{"compound": "ordered Sn0.25Ge0.75O2", "space_group": "C2", "system": "point defect Bi_Ge (site 2 of 2), sublattice concentration 1/6", "method": "r2SCAN+D3(BJ)-ATM", "cell spin magnetic moment [μB]": 1, "largest single-site spin moment (m_max) [μB]": 0.279}
{"compound": "Cs4O5At", "space_group": "I4", "method": "MS-PBEl", "DOS near EF (about ±0.4 eV) [states/eV per atom]": 0.275}
{"compound": "Au8In2Ge", "space_group": "Immm", "system": "(001) surface, 5.9 Å film", "method": "r2SCAN meta-GGA", "avg. NN distance rNN [Å]": 2.761, "extent of the slab's atomic coordinates along the surface normal [Å]": 4.416, "shortest nearest-neighbor distance [Å]": 2.677}
{"compound": "ordered Cd0.8Zn0.2O", "space_group": "R3m", "system": "(11-20) surface plane, 3.5 Å thick film", "method": "vdW-DF-C09", "ionisation energy [eV]": 5.14}
{"compound": "Mg2CdSe3", "space_group": "Cc", "system": "(010) surface, 19.0 Å film", "method": "DFT (PBEsol)", "electron affinity (EA) [eV]": 4.17}
{"compound": "ZrCoNiIn", "space_group": "F-43m", "method": "HSE06 hybrid DFT", "cell volume per atom [Å³/atom]": 15.8}
{"compound": "PuBi", "space_group": "Fm-3m", "method": "PET-OMat-S (machine-learned potential)", "remark": "not the ground state", "formation energy per atom [eV atom⁻¹]": -0.40, "lab value": "formation enthalpy = -117 kJ/mol, or -0.60631 eV/atom (298 K)"}
{"compound": "Pa", "space_group": "I4/mmm", "system": "Sc substituting for Pa, 1 in 32", "method": "DFT (PBEsol)", "ΔE_sub [eV]": 0.56}
{"compound": "Ca2CoTeO6", "space_group": "P21/c", "method": "rMS-RPBEl", "largest single-site spin moment (m_max) [μB]": 2.667, "lab value": "ordered moment = 2.37 μB (for Co, at 2.2 K, by neutron diffraction, on a powder)"}
{"compound": "MgSc2Pd4Sn", "space_group": "R-3m", "system": "(11-20) surface plane, 4.6 Å thick film", "method": "r2SCAN meta-GGA", "avg. NN distance rNN [Å]": 2.643, "extent of the slab's atomic coordinates along the surface normal [Å]": 2.543, "shortest nearest-neighbor distance [Å]": 2.599}
{"compound": "Hf2NiCu3Al2", "space_group": "P3m1", "system": "(11-20) surface, 4.1 Å film", "method": "r2SCAN+rVV10", "remark": "doubtful: it includes the strain energy of another functional's geometry", "surface energy [J/m2]": 2.20}
{"compound": "Co3Pd", "space_group": "I4/mmm", "system": "(100) surface, 3.6 Å film", "method": "HSE06 hybrid DFT", "remark": "doubtful: it includes the strain energy of another functional's geometry", "surface energy [J/m2]": 1.56}